When the (010) surface of TiSnO4 in Cmmm (13.3 Å film) is calculated with LDA, the electron affinity χ is 5.78 eV. When LaLuY2O6 in Cm is calculated with r²SCAN (remark: doubtful), the CBM effective mass is 1.45 m₀. We ran r²SCAN+rVV10 on 1T-platinum(IV) selenide and found that its electronic DOS in a window of about ±0.2 eV centered on the Fermi energy is 0.194 states/eV per atom and its average Fermi velocity is 4.719 10⁵ m/s. We ran r²SCAN on B1 cadmium(II) selenide and found that its cell volume per atom is 23.0 A^3/atom. As measured, CdSe (P63mc) has a volume of 28.05 Å³/atom (diffraction).